GeSc2S2Te2 (Imm2)
functional: r2SCAN
remark: doubtful: the gap is so narrow that the bands may be crossed or inverted
calculated energy band gap: 0.1 eV

A15 V3Pt (Pm-3n)
functional: HSE12
calculated energy band gap: 0.0 eV
measured: band gap = 0 eV (a metal, no gap)

MoWN4 (P-6m2), (1+1) SL
functional: HSE06
calculated energy band gap: 1.3 eV

SiSe2 (I-42d)
functional: SCAN
calculated energy band gap: 2.9 eV
measured: SiSe2 (phase not stated): band gap = 2.4 eV

ZnSiSbAs (I2_12_12_1), (1+1) SL
functional: M06-2X
calculated energy band gap: 3.1 eV

HfTi6In (P-6m2)
functional: mBEEF
calculated energy band gap: 0.0 eV

Ca6Sn2O (P-3m1)
functional: HSE06
calculated energy band gap: 0.4 eV

LaYCd6 (P4/mmm), (3+3) SL
functional: HSE06
calculated energy band gap: 0.0 eV

CeCuSi (P63/mmc)
functional: optB88-vdW
calculated energy band gap: 0.0 eV

MgAlB4 (P6/mmm), (1+1) SL
functional: N12-SX
calculated energy band gap: 0.0 eV
measured: MgAlB4 (phase not stated): band gap = 0 eV (a metal, no gap)

Cr3Sn (P6_3/mmc)
functional: HSE06
calculated energy band gap: 0.0 eV

Ca2PtRhSi2 (P-4m2), 1 + 1 superlattice
functional: r2SCAN
calculated energy band gap: 0.0 eV

L12 FePt3
functional: HSE06
remark: not the ground state
calculated energy band gap: 0.0 eV

CsZnP (P63/mmc)
functional: HSE06
calculated energy band gap: 1.1 eV

Mo2RhCo (I4/mmm)
functional: r2SCAN
calculated energy band gap: 0.0 eV

Cs2PdBi2 (Cmcm)
functional: PBEsol
calculated energy band gap: 0.5 eV

ZrS2 (R-3m)
functional: HSE12s
calculated energy band gap: 1.6 eV
measured: ZrS2 (P-3m1): band gap = 1.82 eV

Zr6PtPd (Pm-3)
functional: HSE12s
calculated energy band gap: 0.0 eV

Ni4In3Sn3 (P2/m), (1+1) SL
functional: HISS
calculated energy band gap: 0.0 eV

SrSbO2Cl (P2_1/m)
functional: optB88-vdW
calculated energy band gap: 3.4 eV

CdHgSn2Se2 (Pccm), (1+1) SL
functional: r2SCAN-L
calculated energy band gap: 0.0 eV

PbGe3C (Imm2)
functional: PBEsol
calculated energy band gap: 0.0 eV

TiCo2AsP (P3m1), (1+1) SL
functional: SCAN
calculated energy band gap: 0.0 eV

CrSCl, two-dimensional (2D) nanosheet, double layer, interlayer rotation 180°, Cl–Cl eclipsed across the interface
functional: rVV10
calculated energy band gap: 1.0 eV